Crystal; Symmetry; Theory; Theoretical energy gap [eV]; measured
ZnTeO3; Pbca; DFT-HSE06; 4.9; -
TlKO2; R-3m; G0W0 with spin-orbit coupling; 2.2; -
ordered LiTa0.125Nb0.875O3; R3; G0W0 with spin-orbit coupling; 5.5; -
GaCdAgTe3; C2221; DFT-HSE06; 1.3; -
Ir9Y2B6; P6/mmm; DFT-r2SCAN; 0.0; -
SnGa4Ba4Se12; P-421c; r2SCAN+rVV10; 1.9; band gap = 2.16 eV (tetragonal)
BS; R3m; HSE06+D3; 2.8; BS (rhombohedral layered r-BS, R-3m): band gap = 3.1 eV (powder, 300 K, UV-visible absorption spectroscopy)
anti-Ruddlesden-Popper Ca4Sb2O; I4/mmm; DFT-HSE06; 1.6; -
Sn3Ti10Sb3; P-62m; DFT-PBEsol; 0.0; -
PbRb2O3; Cmc21; DD-r2SCANH with spin-orbit coupling; 4.0; -
olivine-type Ca2GeS4; -; TASK; 3.7; -
Ga2BaO3S; Imm2; r2SCANh; 4.3; -
Mg2CdO3; P-3m1; DD-RSH-CAM with spin-orbit coupling; 5.0; -
SnP2S6; R3; DFT-HSE06; 2.1; band gap = 2.3 eV (layered rhombohedral R3, single crystal, UV-Vis-NIR transmission)
Zn2CaP2; P-3m1; DFT-HSE06; 1.5; -
chalcopyrite AlAgS2; -; B3LYP; 3.4; band gap = 3.13 eV (chalcopyrite)